DFT results

Ni2SiO4 spinel / LDA+U / largest spin moment on one atom 1.760 μB [experiment: Ni2SiO4 (Pnma): ordered moment = 2.08 μB (for Ni, the larger of two sites' moments, at 2 K, by neutron diffraction, on a powder)]